Within G₀W₀@r2SCAN, HgOS (P2₁) is found to have a computed band gap by G0W0 of 2.19 eV.
La₄ScAu₂Bi (I4/mcm) was studied in r2SCAN+rVV10, where its energy of formation equals -0.77 eV/atom.
ZnZr₈N₄ (I4/m) was studied in r2SCAN meta-GGA, where its bulk modulus equals 145 GPa.
Nd₃YAl₄O₁₂ (R3̄c) (temperature: 1000) was studied in self-consistent phonons (a learned potential corrected by r2SCAN, on DFT's structure as the potential relaxed it when warm), where its lowest static frequency in the superlattice at 1000 K by SCPH in a potential corrected to r2SCAN equals 53 cm⁻¹, its static frequency of the softest mode that doubles the cell at 1000 K by SCPH in a potential corrected to r2SCAN equals 71 cm⁻¹, its static frequency of the lowest optical mode at Γ at 1000 K by SCPH in a potential corrected to r2SCAN equals 53 cm⁻¹, its anharmonicity σ, with zero-point motion, at 1000 K by SCPH in a potential corrected to r2SCAN equals 0.33, its volume at 1000 K by SCPH in a potential corrected to r2SCAN equals 10.82 Å³ per atom and its vibrational free energy at 1000 K by SCPH in a potential corrected to r2SCAN equals -182.8 meV per atom.
Within r2SCAN meta-GGA, K₇Nb₈O₂₄ (R3m) is found to have an energy of formation of -2.72 eV/atom.
Within r2SCAN meta-GGA, Nb₉Ir₂₆Zn₉ (C2/m) is found to have a volume of 14.7 Å³/atom.
Within r2SCAN meta-GGA, Zr₈O₃N₆ (R3̄m) is found to have a density of 6.88 g/cm³, an energy above competing phases of 95 meV/atom, a cohesive energy of 7.15 eV/atom and a states at Fermi level of 0.17 per eV per atom.
Within the study of adsorption in HSE06+D4 (starting from r2SCAN's structures), the (1 0 2) face of MgCd₃Te₄ (I4̄2m) is found to have an adsorption energy of O by HSE06+D4 of 1.49 eV, an adsorption energy of S by HSE06+D4 of 0.37 eV and an adsorption energy of O less that of S by HSE06+D4 of 1.11 eV.
Within r2SCAN meta-GGA, the (101̄7) face of Tl₃TeO₃F₃ (R3m) is found to have a surface energy of 0.15 J/m2.
Within r2SCAN meta-GGA, Ni3Pt5 (P-3m1) is found to have a volume of 13.9 Å³/atom.
Within HSE06 hybrid DFT, Ba₂PdF₆ (Cmce) is found to have a computed least direct gap of 4.02 eV and a computed band gap with spin-orbit coupling of 3.89 eV.
Within r2SCAN meta-GGA, Nb₄CrSb₄ (I4/m) is found to have a shear modulus of 52 GPa and a Young's modulus of 131 GPa.
SrGeN2 (I-42d) was studied in GGA-PBEsol, where its density equals 5.52 g/cm³.
The (4 1 1) face of Ba₄Cd₄Ge₁₉ (I4̄3m) was studied in r2SCAN meta-GGA (remark: may be polar), where its surface energy equals 0.71 J/m2.
Within r2SCAN+rVV10, BeAl₂GeAs₄ (I4̄) is found to have a net moment of 0.00 μB/atom.
NiAg₂Zn₅ (Amm2) was studied in DFT-LDA, where its bulk modulus equals 138 GPa.
bismuth sulfide (Bi₂S₃) (P2₁/c) was studied in r2SCAN+rVV10, where its shear modulus equals 14 GPa and its Young's modulus equals 36 GPa. In the lab, Bi2S3 (Pnma) shows a Young's modulus of 41.5 GPa.
RhGe₁₆F₃₁ (P1) was studied in r2SCAN+D4, where its energy of formation equals -2.10 eV/atom.
Within r2SCAN meta-GGA, the (101̄0) face of stillwellite-type BaBAsO₅ is found to have an ionization energy of 7.01 eV.
Within r2SCAN+U, K₃BaMn₂Al₂O₈ (P4̄) is found to have a largest atomic moment of 4.04 μB, a magnetisation of 0.00 T and a lead of parallel spins over the best other order of -2 meV per magnetic atom.
Cs₆Hg₃F₂ (P4/mbm) was studied in r2SCAN+rVV10, where its volume equals 40.2 Å³/atom.
Within r2SCAN meta-GGA, a neutral Se vacancy (V_Se) in CaLu₂HfSe₆ (C2) (Se-rich) is found to have a defect formation energy of 3.77 eV.
Within r2SCAN+rVV10, Na₂Zr₃As₃S₂ (I4/mmm) is found to have a density of 4.84 g/cm³, an energy above competing phases of 58 meV/atom, a cohesive energy of 4.89 eV/atom and a states at Fermi level of 0.37 per eV per atom.
Within r2SCAN meta-GGA, Ba₂PdGa (P2₁/m) is found to have a volume of 33.3 Å³/atom.
Within r2SCAN+rVV10, BeS2O7 (P-421m) is found to have a shear modulus of 24 GPa and a Young's modulus of 59 GPa.
Within r2SCANh, Ba7ZnNb16O48 (Pm) is found to have a volume of 13.8 Å³/atom.
Within r2SCAN meta-GGA, BiRuS (P2₁/c) is found to have an energy of formation of -0.36 eV/atom.
Within r2SCAN+rVV10, LiTiO(AsO4) (P21/c) is found to have an electrons' distance to the next band at their edge of 0.00 eV, a holes' least distance to the next band, among the states near their edge of 0.00 eV, a hole mass in the lightest direction of 1.40 mₑ, a hole mass in the heaviest direction of 15.46 mₑ, a distance from the holes' edge to the other spin's of 0.00 eV and a holes' distance to the next band at their edge of 0.12 eV.
Within r2SCAN meta-GGA, a H interstitial (Hᵢ) in LaOs₄B₄ (P4₂/n) is found to have a binding energy of one added H atom of -0.15 eV, a volume that one added H atom takes up of 2.0 Å³ and a change of the cell's net moment with one H atom added of 0.00 μB.
Within r2SCAN+rVV10, EuIn₁₆HfAs₆Se₃₆ (P1) (remark: the magnetic order is undecided) is found to have a net moment of 0.11 μB/atom.
Within r2SCAN+rVV10, Na₆Ca(SO₄)₄ (C2) is found to have a net moment of 0.00 μB/atom.
Mg₂Ti₃O₈ (P4₃32) was studied in r2SCAN meta-GGA, where its energy of formation equals -3.22 eV/atom.